## In2GaAlS6 (P-6m2)
GGA-PBE results
remark: without LO-TO splitting
highest phonon wavenumber at q = 0 (without LO–TO splitting): 411 1/cm

## BaCaHf2O6 (P4/mmm)
MACE-MPA-0+D3(BJ) (machine-learned potential) results
remark: without LO-TO splitting
highest phonon wavenumber at q = 0 (without LO–TO splitting): 811 1/cm

## SiGe (Pmna), (001)-plane biaxial strain: -1%
r²SCAN results
remark: without LO-TO splitting
highest phonon wavenumber at q = 0 (without LO–TO splitting): 504 1/cm
experiment: Si0.5Ge0.5 (diamond-type random alloy, Fd-3m): highest zone-centre phonon = 490 cm⁻¹ (film, 300 K, Raman scattering)

## dhcp Al, (0001)-plane biaxial strain: +1%
r²SCAN results
remark: without LO-TO splitting
highest phonon wavenumber at q = 0 (without LO–TO splitting): 342 1/cm

## Hg2SeTe (R3m)
CHGNet 0.3.0 (machine-learned potential) results
remark: without LO-TO splitting
highest phonon wavenumber at q = 0 (without LO–TO splitting): 102 1/cm

## Fe13Mn3 (P4/mmm)
MEAM (force field) results
remark: without LO-TO splitting
highest phonon wavenumber at q = 0 (without LO–TO splitting): 281 1/cm

## Sc2AgSiN4 (P-6m2)
PET-MAD-S 1.6 (machine-learned potential) results
remark: without LO-TO splitting
highest phonon wavenumber at q = 0 (without LO–TO splitting): 754 1/cm

## Ta6Co7 mu phase
MACE-MPA-0 (machine-learned potential) results
remark: without LO-TO splitting
highest phonon wavenumber at q = 0 (without LO–TO splitting): 283 1/cm

## rock-salt LiCl (Fm-3m), +1% biaxial strain in the (001) plane
GGA-PBEsol results
remark: without LO-TO splitting
highest phonon wavenumber at q = 0 (without LO–TO splitting): 224 1/cm
experiment: LiCl (Fm-3m): highest zone-centre phonon = 201 cm⁻¹ (film, far-infrared transmission)

## Ge3Si (P-4m2), +2% uniaxial strain along [001]
rev-vdW-DF2 results
remark: without LO-TO splitting
highest phonon wavenumber at q = 0 (without LO–TO splitting): 379 1/cm

## B2 CoAl
GGA-PBEsol results
remark: without LO-TO splitting
highest phonon wavenumber at q = 0 (without LO–TO splitting): 341 1/cm

## Pb3ZrTi2O9 (P4mm)
SevenNet-l3i5 (machine-learned potential) results
remark: without LO-TO splitting
highest phonon wavenumber at q = 0 (without LO–TO splitting): 895 1/cm

## PbZrO2Se (P4/mmm), at 7.5 GPa
PET-OMat-S (machine-learned potential) results
remark: without LO-TO splitting
highest phonon wavenumber at q = 0 (without LO–TO splitting): 455 1/cm

## SrAl2TiO6 (P4/mmm)
MACE-MPA-0 (machine-learned potential) results
remark: without LO-TO splitting
highest phonon wavenumber at q = 0 (without LO–TO splitting): 875 1/cm

## 4H-Si
GFN1-xTB (tight binding) results
remark: without LO-TO splitting
highest phonon wavenumber at q = 0 (without LO–TO splitting): 440 1/cm
experiment: Si (diamond cubic, Fd-3m): highest zone-centre phonon = 520 cm⁻¹ (single crystal, micro-Raman)

## Zr4InAlC2 (P-6m2)
SevenNet-0 (machine-learned potential) results
remark: without LO-TO splitting
highest phonon wavenumber at q = 0 (without LO–TO splitting): 489 1/cm